DFT results

1. hafnium titanium oxide Hf₂TiO₆ (P-3m1, no. 164): GGA-PBE calculated band gap 1.90 eV
2. lithium sodium copper selenide LiNa₂CuSe₂ (P-6m2, no. 187), -0.5% biaxial strain in the (0001) plane: GGA-PBEsol calculated band gap 0.30 eV
3. ordered Sn₀.₅Si₀.₅O₂ (P2₁, no. 4), -0.75% uniaxial strain along [001]: HSE06@PBE calculated band gap 4.96 eV
4. AlGaBP₃ (C222₁, no. 20), +1.5% shear strain between [010] and [001]: PBE0@PBE calculated band gap 2.52 eV
5. AsAlB₂N₄ (P3m1, no. 156): PBE+D3(BJ) calculated band gap 0.00 eV
6. FeCr2S2Se2 (C2/m), +0.8% biaxial strain in the (001) plane: GGA-PBE calculated band gap 0.00 eV
7. ZrSiP2I2 (Pm), at 0.5 GPa: vdW-DF2 calculated band gap 0.17 eV
8. GaN (Fm-3m), on the lattice of AlN: GGA-PBEsol calculated band gap 1.38 eV [observed: unstrained GaN (wurtzite, P63mc): band gap 3.4 eV (optical)]
9. beta-Sn: r2SCAN+rVV10 calculated band gap 0.00 eV [observed: band gap 0 eV (a metal, no gap)]
10. wurtzite SiC, +2% biaxial strain in the (11-20) plane: GGA-PBE calculated band gap 2.14 eV [observed: unstrained SiC (2H, P63mc): band gap 3.3 eV]
11. Cs4BiTaCl12 (R-3m), +0.5% biaxial strain in the (0001) plane: PBE0@PBE calculated band gap 3.07 eV
12. Al₃NPAs (P3m1, no. 156), -0.8% biaxial strain in the (0001) plane: DFT-LDA calculated band gap 0.00 eV
13. V₃Fe₃Sn₂ intermetallic (P-6m2, no. 187), +1.5% uniaxial strain along [0001]: GGA-PBE calculated band gap 0.00 eV
14. gallium aluminum nitride Ga₂AlN₃ (P3m1, no. 156), -1% biaxial strain in the (11-20) plane: GGA-PBE calculated band gap 2.50 eV [observed: Ga2AlN3 (alloy, P63mc): band gap 4.09 eV (film, photoluminescence peak)]
15. lead zirconium titanium oxide Pb₃ZrTi₂O₉ (P4/mmm, no. 123): PBEsol0 calculated band gap 3.56 eV
16. ordered Sc₀.₅Al₀.₅N (P4/mmm, no. 123), -2% biaxial strain in the (110) plane: GGA-PBEsol calculated band gap 0.53 eV
17. Pd₄TiTe₆Se₄ (P3m1, no. 156): DFT-LDA calculated band gap 0.00 eV
18. iron cobalt lead silicide Fe₂Co₄PbSi (R-3m, no. 166): r²SCAN calculated band gap 0.00 eV
19. w-BN (P6₃mc, no. 186): PBE0@PBE calculated band gap 7.24 eV [observed: BN (hexagonal, P63/mmc): band gap 5.97 eV (bulk)]
20. Ga4AlAs4Sb (Imm2), -3.6% uniaxial strain along [001], other dimensions held: GGA-PBE calculated band gap 0.34 eV
21. stishovite (SiO2) (P42/mnm): r2SCAN+D3(BJ) calculated band gap 6.31 eV [observed: optical gap 8.75 eV (single crystal, 290 K, optical absorption threshold)]
22. V₂O₂Te (I4₁md, no. 109): r²SCAN calculated band gap 0.00 eV
23. hafnium oxide HfO₂ (P-3m1, no. 164): DFT-LDA calculated band gap 4.55 eV [observed: HfO2 (phase not stated): band gap 5.8 eV (approximate value)]
24. indium gallium aluminum phosphide InGa₄AlP₆ (Cm, no. 8): HSE06@PBE calculated band gap 2.08 eV